Simulation summary

Crystal & Symmetry & System & Theory & Remark & Result & measured \\
\hline
tetragonal Mg5Zr4 & I4/mmm, no. 139 & +1% (110) biaxial strain & WC & - & density of states within about 0.2 eV of the Fermi energy 0.723 states/eV per atom & - \\
triclinic C6F8O4 & P-1, no. 2 & P = 1.5 GPa & HSE06+D3(BJ) & without LO-TO splitting & maximum zone-center phonon frequency (no LO-TO splitting) 1868 cm^-1 & - \\
Ca2RuCuO6 & R3 & on the lattice of Ca2RuAgO6 & GGA-PBEsol & - & maximum atom-resolved spin moment 0.911 Bohr magnetons & - \\
Nb2TiCrN4 & Imma & - & GGA-PBEsol & - & net magnetic moment μ 0.27 μ_B/atom & - \\
tetragonal Ag7Co & I4/mmm, no. 139 & - & HSE & - & volume per atom 17.2 Å3/atom & - \\
ZrMo4Se10 & P-3m1 & - & r²SCAN+rVV10 & - & density of states within about 0.4 eV of the Fermi energy 0.539 states/eV per atom & - \\
Mn3Pt7 & C2/m & no spin & r²SCAN & - & cell length a 13.90 Å; b 3.770 Å; unit-cell parameter c 5.442 Å; density 18.17 g/cm³; average nearest-neighbor distance 2.566 Å & - \\
hexagonal CaCuOS & P6_3mc, no. 186 & - & GGA-PBEsol & - & volume per atom 16.1 Å3/atom & - \\
triclinic Hf2Rh3RuZr2 & P1, no. 1 & - & MACE-MPA-0 (machine-learned potential) & - & volume per atom 18.0 Å3/atom & - \\
Mo4NiGaS8 & F-43m & - & GGA-PBEsol & - & incompressibility 140 GPa & - \\
monoclinic ClF3H2K6 & Cm, no. 8 & - & GGA-PBEsol & - & electron effective mass m* 0.53 mₑ & - \\
BiSbS4 & P1 & - & HSE06+D3 & - & volume per atom 24.4 Å3/atom & - \\
rhombohedral CdMgO4Zn2 & R3m, no. 160 & +2% strain applied along the [0001] axis & r²SCAN & - & volume per atom 13.0 Å3/atom & - \\
CV2 & P-3m1 & +1% biaxial strain in the (11-20) plane & DFT-LDA & - & volume per atom 10.5 Å3/atom & unstrained CV2 (Pbcn): volume 10.99 Å³/atom (diffraction) \\
orthorhombic Mo5Ta6W & Immm, no. 71 & - & r²SCAN+rVV10 & - & calculated bandgap 0.00 eV & - \\
rhombohedral SSe3Sn5Te & R3m, no. 160 & - & GGA-PBEsol & - & volume per atom 26.7 Å3/atom & - \\